Calculated properties

NbRe₂Zr (No. 123), +1.12% shear strain between [100] and [001]
functional: PET-OMAD-S (machine-learned potential)
frequency of the lowest Γ-point optical mode (negative values denote imaginary frequencies): 121.0 cm-1

AgCl₄Cu₃ (No. 121), +0.8% biaxial strain in the (001) plane
functional: MACE-MPA-0+D3(BJ) (machine-learned potential)
remark: without LO-TO splitting
highest Γ-point phonon frequency: 236 cm-1

Cs₂N₂Se (No. 166)
functional: BEEF-vdW
remark: without LO-TO splitting
highest Γ-point phonon frequency: 2258 cm-1

β-aluminum titanate
functional: r2SCAN
volume per atom: 10.1 A^3/atom

Sr2AuO2Br (R-3m)
functional: vdW-DF2
calculated VBM–CBM gap: 2.69 eV

K2CdBr3Cl (Cm)
functional: PBEsol+D3
calculated VBM–CBM gap: 2.89 eV

CuNiSc (No. 63)
functional: HSE06
N(E) within ~0.2 eV of E_F: 0.493 states/eV per atom

AgGa₂LiTe₄ (No. 82), +3.6% uniaxial strain along [110]
functional: vdW-DF3-opt1
E(ε) − E(0): 4.240 meV/atom
uniaxial stress (tension positive): 1.287 GPa

Al₂Ca₂Ga₂SSe₇ (No. 6)
functional: r2SCAN
average distance d_avg from S to the 2 nearest atoms: 2.319 angstrom
average distance d_avg from Se to the 2 nearest atoms: 2.405 angstrom

zirconium monosilicide (ZrSi) (No. 225)
functional: PBEsol
volume per atom: 19.1 A^3/atom
experimental value: ZrSi (Cmcm): volume = 17.49 Å³/atom (diffraction)

Ag₃NaSe₄Sn (No. 215)
functional: r2SCAN
volume per atom: 30.0 A^3/atom

BaHf₂LaO₆ (No. 123)
functional: PBEsol
bulk modulus K: 175 GPa

Ta2Nb2CN3 (Amm2)
functional: BEEF-vdW
remark: doubtful: it includes the strain energy of another functional's geometry
formation energy: -0.90 eV per atom

BaCu2GeS3Se (P1), -2% biaxial strain in the (100) plane
functional: PET-OMat-S (machine-learned potential)
remark: doubtful: the cells may differ in a second way, such as a distortion that only some of them made, so their differences needn't come from the stated change
avg. in-plane stress (+ = tension): -0.498 GPa

La3Ga2 (I4/mmm), -1.5% biaxial strain in the (001) plane
functional: r²SCAN+SOC
volume per atom: 28.2 A^3/atom

GePt₄Si₃Ti₄ (No. 215)
functional: r2SCAN
m_h* (harmonic average over directions): 0.679 m₀
G_VRH: 74.81 GPa
Hill-averaged Young's modulus: 196.7 GPa
highest Γ-point phonon frequency of the simulation cell: 366.8 cm-1
ΔH_mix relative to TiPtGe (F4̄3m) and TiPtSi (F4̄3m): -0.775 meV/atom
ν_H: 0.315